DFT results

Within optB88-vdW, a 2D form of GaS is found to have a calculated smallest direct gap of 2.397 eV.

ZnMgO₂ (space group P3m1) (+1.5% [0001] uniaxial strain, lateral dimensions fixed) was studied in PBE+D3, where its calculated smallest direct gap equals 1.716 eV. When ZnMgO2 (alloy, P63mc) is measured, the band gap is 4.5 eV (film).